Calculated properties

We ran CHGNet 0.3.0 (machine-learned potential) on B1 NdS (uniaxial strain ε = +2.4% along [001]) and found that its atomic volume is 24.1 Å³/atom. When unstrained NdS (Fm-3m) is measured, the volume is 23.33 Å³/atom (diffraction). We ran rigid-ion Morse (force field) on tetragonal rutile SnO2 (initial symmetry Pnnm) and found that its atomic volume is 12.0 Å³/atom. Experimentally, it has a volume of 11.91 Å³/atom (diffraction). When In2GaAs3 (space group P3m1) ((0001) biaxial strain, ε = +4.5%) is calculated with DFT (PBE), the atomic volume is 29.8 Å³/atom. When Ta2NbWO8 (space group C2/m) ((001) biaxial strain, ε = -1.2%) is calculated with PET-OMat-S (machine-learned potential), the atomic volume is 12.2 Å³/atom. We ran PET-OMat-S (machine-learned potential) on HfMo2N3 (space group P-6m2) and found that its atomic volume is 10.7 Å³/atom. When ZrNbSiGe (space group Pmm2) is calculated with DFT-LDA, the atomic volume is 16.7 Å³/atom. When GeO2 (space group I4_1/amd) is calculated with CHGNet 0.3.0 (machine-learned potential), the atomic volume is 10.9 Å³/atom. In experiments on GeO2 (P42/mnm), the volume is 9.22 Å³/atom (diffraction). We ran DFT (PBE) on MnSbSe2I (space group C2/m) (no spin) and found that its atomic volume is 24.0 Å³/atom. Experimentally, MnSbSe2I (C2/m) has a volume of 27.15 Å³/atom (153 K, diffraction). We ran MACE-MPA-0 (machine-learned potential) on VPtNi (space group Pmmm) and found that its atomic volume is 13.2 Å³/atom. When WTaCSi (space group R3m) is calculated with r2SCAN meta-GGA, the atomic volume is 13.6 Å³/atom. We ran DFT (PBEsol) on Ba3HfTi2O9 (space group P4/mmm) (at 6 GPa) and found that its atomic volume is 12.8 Å³/atom. When HfNb2N3 (space group I4/mmm) (+1% biaxial strain in the (110) plane) is calculated with r2SCAN meta-GGA, the atomic volume is 11.3 Å³/atom.